First-principles data

LDA run on In (Im-3m) finished: volume = 25 Å³ per atom [measured: In (I4/mmm): volume = 26.02 Å³/atom (diffraction)]
PBEsol run on Ag3Br2I (I4/mmm), (110)-oriented surface, 8.7 Å thick finished: surface energy = 0.2 J/m²
Stillinger-Weber (force field) run on ordered Cd0.75Zn0.25Te0.5Se0.5 (Cmm2) finished: volume = 29 Å³ per atom
PET-OMat-S+D3(BJ) (machine-learned potential) run on ordered Si2.5Ge0.5N4 (Pm) finished: volume = 11 Å³ per atom
revPBE+D3(BJ) run on InTe (R3m), free-standing 2D crystal, 2-layer (remark: doubtful) finished: ionization potential = 5.0 eV
LDA run on PtSn4 (Ccce), (001)-oriented surface, 13.1 Å thick finished: density of states within about 0.2 eV of the Fermi level = 0.487 states/eV per atom
PBEsol run on ordered Ge0.3Si0.7 (Imm2), As atom occupying a Ge lattice site (As_{Ge}) (site 1 of 3), 16.7% As-doped finished: lattice constant a = 3.891 Å, lattice constant b = 3.889 Å, lattice constant c = 27.33 Å, mean distance from the doped site to its 4 nearest neighbours = 2.447 Å, change in volume per atom = -0.418 %
PBE+D3(BJ) run on BiSb (R3m), (11-20)-oriented surface, 4.4 Å thick (remark: doubtful: it includes the strain energy of another functional's geometry) finished: surface energy = 0.5 J/m²
Stillinger-Weber (force field) run on zincblende GaN finished: volume = 11 Å³ per atom [measured: GaN (P63mc): volume = 11.52 Å³/atom (diffraction)]
PBE+D3(BJ) run on cubic ZnTe finished: calculated band gap = 1.3 eV [measured: band gap = 2.25 eV (cubic, 300 K)]
r2SCAN+rVV10 run on C (R-3m), B substituting for C (site 2 of 2), 1 in 64 finished: lattice constant a = 2.461 Å, mean distance from the doped site to its 3 nearest neighbours = 1.480 Å, change in volume per atom = 0.936 %
r2SCAN run on SrTiO3 (P63/mmc), neutral O vacancy (6-fold site), 30-atom cell, from the pure elements (remark: doubtful: it includes the strain energy of another functional's geometry) finished: formation energy = 5.5 eV
SevenNet-l3i5 (machine-learned potential) run on GaAlTeO6 (P-421m), (100)-oriented surface, 4.6 Å thick finished: surface energy = 0.9 J/m²
r2SCAN run on AlAg (P4/mmm), neutral Ag antisite on the Al site (Ag_{Al}) (next to 12 Al), simulation box of 24 atoms (remark: doubtful) finished: density of states within about 0.4 eV of the Fermi level = 0.291 states/eV per atom
r2SCAN run on Nb2Mo3 (C2/m), (100)-oriented surface, 6.5 Å thick finished: work function = 4.0 eV
PBEsol run on Na3Sn (I4/mmm), (100)-oriented surface, 7.2 Å thick finished: work function = 2.5 eV
PBE+D3(BJ) run on WSSe (R3m), sheet, 2 layers (remark: doubtful) finished: electron affinity = 3.3 eV
LDA run on Mg2ZnO3 (Immm), (001)-oriented surface, 13.6 Å thick finished: electron affinity = 3.3 eV
r2SCAN run on BaMoS4 (I41/a), (001)-oriented surface, 4.1 Å thick finished: calculated smallest direct gap = 2.089 eV
EAM (force field) run on NiAl4 (R-3m), (10-11) surface, 7.3 Å film finished: surface energy = 1.1 J/m²
vdW-DF-C09 run on LiGaTe2, (11-20)-oriented film, thickness: approx. 11 Å, indexing: ordered cell, substitution: S for outermost Te finished: electron affinity = 4.3 eV
MACE-MPA-0 (machine-learned potential) run on MoPb2 (P6422) finished: formation energy = 0.7 eV per atom
r2SCAN+rVV10 run on ordered Ge0.25Si0.75 (R3m), (11-20)-oriented surface, H-capped slab of thickness 15.5 Å finished: electron affinity = 3.7 eV
r2SCAN+D3(BJ) run on ordered Sb2Se1.5Te1.5 (Cm), free-standing 2D crystal, 1-layer-thick film finished: mean distance to the nearest neighbour = 2.905 Å, height between the outermost atoms = 7.149 Å, lattice constant a = 4.140 Å, lattice constant b = 7.169 Å